Computed values

Pt3Se8 in R-3 by DFT-HSE06 => average volume per atom 21 Å³/atom
Y2FeZnC in P4/mmm, +3.6% uniaxial strain along [110], other dimensions held by DFT-r2SCAN (remark: without LO-TO splitting) => highest optical phonon frequency at Γ 708 1/cm
Sr2CrSbO6 in C2/m by DFT-PBEsol => maximum local spin moment 2.461 μB; vs experiment: Sr2CrSbO6 (P-1): ordered moment = 2.368 μB (for Cr, 2 K, neutron powder diffraction)
Ni2CuIn3 in Cmmm by DFT-HSE06 => calculated VBM–CBM gap 0.0 eV
Pt7Ni in Fm-3m, +2% biaxial strain in the (001) plane by DFT-r2SCAN => average volume per atom 15 Å³/atom
NaGeSb in P3m1 by DFT-PBEsol => bulk modulus B 30 GPa
Sr3CaNi4C4 in I-42m by DFT-r2SCAN => mass density 4.685 g/cm^3, nearest-neighbor distance averaged over all atoms 2.098 Å, lattice parameter a 5.114 Å, lattice parameter c 15.88 Å, average distance d_avg from Ca to the 4 nearest atoms 2.613 Å, average distance d_avg from Sr to the 4 nearest atoms 2.709 Å
CaAg3Zn2 in Cmmm by optB88-vdW => formation enthalpy -0.3 eV atom⁻¹
MgAg2Al2 in C2/m, +2.4% biaxial strain in the (001) plane by DFT-HSE06 => mean density of states in a window of roughly ±0.2 eV centred on EF 0.198 states/eV per atom, mean in-plane normal stress in the tension-positive convention 3.017 GPa
wurtzite HgS in P63mc by SCAN+rVV10 => formation enthalpy -0.2 eV atom⁻¹; vs experiment: HgS (cinnabar, P3121): formation enthalpy = -13.9 kcal/mol, or -0.301 eV/atom (298 K)
La6AsP3Se2 in C2, +0.8% biaxial strain in the (100) plane by DFT-r2SCAN (remark: without LO-TO splitting) => highest optical phonon frequency at Γ 255 1/cm
GaAl5SbAs5 in P3m1 by v2-sregTM => CBM effective mass 0.14 m0